Simulation summary

## HfSiO4 (I41/amd), at 15 GPa
DFT (PBEsol) results
remark: without LO-TO splitting
highest-frequency Γ mode without LO–TO splitting: 1098 1/cm
observed: HfSiO4 (I41/amd) at ambient pressure: highest zone-centre phonon = 1018 cm⁻¹ (Raman spectroscopy)

## Ge2 Nb2 Ta1 Zr1 (P4mm, tetragonal)
DFT (PBEsol) results
remark: without LO-TO splitting
highest-frequency Γ mode without LO–TO splitting: 312 1/cm

## Al1 Ga3 In2 P6 (P1, triclinic)
DFT (PBEsol) results
remark: without LO-TO splitting
highest-frequency Γ mode without LO–TO splitting: 432 1/cm

## ordered CdS0.2Se0.4Te0.4 (R3m, rhombohedral)
PET-OMAD-S (machine-learned potential) results
remark: without LO-TO splitting
highest-frequency Γ mode without LO–TO splitting: 202 1/cm

## Ca2 Ga3 Mg1 (R-3m, rhombohedral)
PET-MAD-S 1.6 (machine-learned potential) results
remark: without LO-TO splitting
highest-frequency Γ mode without LO–TO splitting: 292 1/cm

## RuGe (P6/mmm), on the lattice of FeGe
MACE-MPA-0 (machine-learned potential) results
remark: without LO-TO splitting
highest-frequency Γ mode without LO–TO splitting: 429 1/cm

## Au2 Bi1 In1 (Pm, monoclinic), external pressure of 4 GPa
DFT (r2SCAN) results
remark: without LO-TO splitting
highest-frequency Γ mode without LO–TO splitting: 129 1/cm

## Au2MgZn (P4/mmm)
DFT (PBEsol) results
remark: without LO-TO splitting
highest-frequency Γ mode without LO–TO splitting: 254 1/cm

## hexagonal molybdenum disilicide, +2.4% equibiaxial strain in (10-10)
DFT (r2SCAN) results
remark: without LO-TO splitting
highest-frequency Γ mode without LO–TO splitting: 397 1/cm
observed: unstrained MoSi2 (I4/mmm): highest zone-centre phonon = 440 cm⁻¹ (Raman scattering)

## Ag1 Co1 Ti1 (I4mm, tetragonal)
hybrid DFT (HSE06) results
remark: doubtful: differences from other cells or methods may come from unequal k-meshes, smearings or other settings; without LO-TO splitting
highest-frequency Γ mode without LO–TO splitting: 268 1/cm

## Sn2 Y1 Zn1 (P4/nmm, tetragonal), under biaxial strain of +1% in the (001) plane, other dimensions fixed
hybrid DFT (HSE06) results
remark: without LO-TO splitting
highest-frequency Γ mode without LO–TO splitting: 175 1/cm

## Mg2SSe (P-4m2), +1% biaxial strain in the (100) plane
DFT (PBEsol) results
remark: without LO-TO splitting
highest-frequency Γ mode without LO–TO splitting: 324 1/cm